{"formula": "B20 RuGe", "sg": "P2_13", "experimental value": "band gap = 0.15 eV (B20 cubic, ceramic, electrical resistivity)", "xc": "PBE0", "remark": "doubtful", "computed largest energy gap near the Fermi level [eV]": 1.265, "computed gap between the highest occupied and lowest unoccupied levels [eV]": 1.265}
{"formula": "Sc4AsTeSe3", "sg": "Cm", "xc": "r2SCAN", "computed E_g [eV]": 0.00}
{"formula": "V2MgSe4", "sg": "C2/m", "xc": "PET-OMat-S (machine-learned potential)", "G_H [GPa]": 35.32, "Young's modulus (Voigt–Reuss–Hill average) [GPa]": 86.40, "Hill-averaged Poisson ratio": 0.223, "longitudinal wave velocity of the polycrystalline aggregate [km/s]": 4.297, "shear sound speed (polycrystalline) [km/s]": 2.566, "elastic-constant Debye temperature T_D [K]": 313.9}
{"formula": "Al2Mg3GeO8", "sg": "Cm", "case": "neutral aluminum antisite on the magnesium site (Al_{Mg}) (site 3 of 3), 28-atom cell, from the pure elements", "xc": "r2SCAN", "ΔE_f [eV]": 0.92}